At the r2SCAN level, CdZnTe₂ (space group P-4m2) shows a computed band gap of 1.35 eV.

At the r2SCAN+D4 level, LaI3 (space group Cmcm) shows a computed band gap of 2.26 eV. Experimentally, it has a band gap of 3.3 eV.

At the DD-r2SCANH level, LiClF₂ (space group C2) shows a computed band gap of 7.37 eV.

At the r2SCAN level, Ca₂HfTaN₄ (space group R-3m) shows a computed band gap of 0.00 eV.

According to HSE06, PbInBr₃ (space group R3c) has a computed band gap of 3.15 eV.

At the r2SCANh level, NaTl(IO₃)₂ (space group R3) shows a computed band gap of 4.32 eV.

At the DD-r2SCANH with spin-orbit coupling level, ZrSnN₂ (space group R3m) shows a computed band gap of 1.79 eV.

At the r2SCAN level, La₂ThO₄Te (space group P4/nmm) shows a computed band gap of 2.42 eV.

According to HSE06, KAgI2 (space group Pnma) has a computed band gap of 3.32 eV.

According to r2SCAN, Pb2MgTeO6 (space group R3) has a computed band gap of 3.19 eV.

According to HSE06, Tl₂PtAs₂S₆ (space group P-3) has a computed band gap of 1.52 eV.

At the HSE06+D3 level, Cd₃ZrSe₂Cl₆ (space group P2) shows a computed band gap of 2.62 eV.